Compound & Symmetry & Case & Theory & Remark & Total magnetic moment per atom [Bohr magnetons per atom] & experiment \\
\hline
TbAg2Si2 & I4/mmm & - & r²SCAN & - & 1.19 & - \\
GaAlTi₆C & F-43m & - & r²SCAN & - & 0.27 & - \\
Co₆TaTi₅(010) slab & Cmmm & 12.5 Å film & PBEsol & - & 0.20 & - \\
CuCo₃ & R-3m & - & AM05 & - & 1.20 & - \\
CoPd & R-3m & (10-11) surface, 9.1 Å film & PBEsol & - & 1.06 & - \\
Al₂FeSc(110) slab & P4/mmm & 8.3 Å film & r²SCAN & - & 0.65 & - \\
Ni₅PdFe₄ & Pmmm & - & HSE03 & - & 1.64 & - \\
Ni₇PtMnPd₃ & Pmm2 & - & PBEsol & - & 0.77 & - \\
RuMnScSi₂ & I-4m2 & - & r²SCAN & - & 0.57 & - \\
Ba2Cu2CoO2SeS & Cmmm & - & PBEsol & - & 0.22 & - \\
Ni₅Pt₆Mo & - & (001) thin film, about 11 Å thick ({110} on the underlying tetragonal axes), with Pd for the outermost Ni & HSE06 & - & 0.32 & - \\
ReKCl₅F & I4mm & - & PBEsol & - & 0.25 & - \\
Co₂Sr₃O₄Cl₂ & - & (101) thin film, about 8 Å thick, with Ni for the outermost Co & PBEsol & - & 0.33 & - \\
NiCs₂Br₅ & I4mm & - & r2SCAN+rVV10 & - & 0.12 & - \\
Fe8N & - & (101) film, about 8 Å thick & BLYP & - & 2.05 & - \\
CrSb₃S₈ & R-3m & atomically thin sheet, 1 layer & HSE03 & - & 0.14 & - \\
Mn₂SiGe & P2₁ & - & N12 & - & 0.48 & MnSi0.5Ge0.5 (alloy, B20 cubic chiral, P213): saturation moment per atom = 0.5 μB (high-field magnetization) \\
VZr₂C(11-20) slab & P6₃/mmc & 6.4 Å film & r²SCAN & doubtful & 0.26 & - \\
Co₃Fe₂Mn₆Ge & Amm2 & - & r²SCAN & - & 1.92 & - \\
CoRh₂Mo & Amm2 & - & HSE06 & - & 0.42 & - \\
RbCrSe2 & R3m & - & PBEsol & - & 0.75 & - \\
GdCrO4 & I41/amd & (110) surface, 5.1 Å film & r²SCAN & - & 1.33 & - \\
Cu₃Ni₄(100) slab & I4/mmm & 3.7 Å film & HSE12s & - & 0.57 & - \\
Ga₃FeMg₂(010) slab & Cmcm & 8.5 Å film & PBEsol & - & 0.27 & - \\
CrAgCuCs₂Te₄ & Cm & - & HSE06 & - & 0.30 & - \\
VTiO₄ & I4₁md & - & PBEsol & - & 0.17 & - \\
Pt2Co5Al7 & P2/m & - & PBEsol & - & 0.17 & - \\
MoSrF₆(110) slab & Fm-3m & 9.2 Å film & r²SCAN & - & 0.25 & - \\
FeTaZr₂ & - & (110) thin film, about 9 Å thick & HSEsol & doubtful & 0.19 & - \\
Al₂CuCo₃ & P4mm & - & r2SCAN+rVV10 & - & 0.65 & - \\
La3MnInS7 & P63 & - & r2SCAN+rVV10 & not the ground state & 0.42 & - \\
Ga₂Mn₂Se₅ & P-3m1 & atomically thin sheet, 2 layers & HSE06 & not the ground state & 1.11 & - \\